Crystal & Space group & Case & experiment & Method & Remark & Result \\
\hline
SrGaP2O8 & C2/m & - & - & MACE-MPA-0 (machine-learned potential) & without LO-TO splitting & highest zone-center phonon frequency 958 cm-1 \\
FeCo3 & Pmmn & - & - & SevenNet-l3i5 (machine-learned potential) & - & volume 11 Å³/atom \\
TlSbF6 & R-3m & started as C2/m & - & LDA & - & calculated smallest direct gap 3.170 eV \\
ScYLa2O6 & P-6m2 & -3% uniaxial strain along [0001] & - & r2SCAN & - & energy relative to the unstrained cell 18.57 meV/atom; uniaxial stress, positive in tension -9.959 GPa \\
Cu2CdSiTe4 & Fmm2 & - & - & mBJ & - & onset of strong absorption (10 per μm) 1.768 eV; reflectance at 589 nm 29.61 %; refractive index at 589 nm 3.116; extinction coefficient at 589 nm 0.874; refractive index at 193 nm 1.861; extinction coefficient at 193 nm 1.981 \\
Ag3P & Pm-3m & - & - & WC & - & volume 26 Å³/atom \\
Nb2CaS6 & C2/m & -2% uniaxial strain along [100] & - & PET-OMat-S (machine-learned potential) & - & volume 25 Å³/atom \\
C2H8N4O3 & P2_1/c & at 1 GPa & - & HSE06+D3(BJ) & - & calculated smallest direct gap 7.043 eV \\
rhombohedral WS2 & - & - & volume = 17.74 Å³/atom (diffraction) & rev-vdW-DF2 & - & volume 18 Å³/atom \\
Ag & - & +0.75% biaxial strain in the (111) plane & unstrained Ag (Fm-3m): volume = 17.06 Å³/atom (diffraction) & LAK & doubtful: the k-mesh, or the interpolation on it, may be too coarse & volume 20 Å³/atom \\
Sn2ZrSSe5 & P3m1 & - & - & GW (G0W0 from PBE) & - & calculated band gap 1.2 eV \\
InMg3Zn4La4 & Pm & - & - & HSE06 & - & formation energy -0.3 eV/atom \\
InTi4O3 & P6_3/mmc & - & - & PBEsol & - & density of states within about 0.4 eV of the Fermi level 0.601 states/eV per atom; shear modulus (Hill average) 84.39 GPa; Young's modulus (Hill average) 219.6 GPa; elastic constant C11 268.7 GPa; elastic constant C12 123.2 GPa; elastic constant C13 150.2 GPa \\
CuAgCl6 & R-3 & - & - & r2SCAN & - & reflectance at 589 nm 52.23 %; refractive index at 589 nm 1.345; extinction coefficient at 589 nm 2.401; refractive index at 193 nm 1.768; extinction coefficient at 193 nm 0.164 \\
ordered In0.5Al3.5NP3 & Pmm2 & - & - & PBEsol & - & volume 18 Å³/atom \\
L12 GaFe3 & - & +1% uniaxial strain along [110] & - & LDA & - & calculated band gap 0.0 eV \\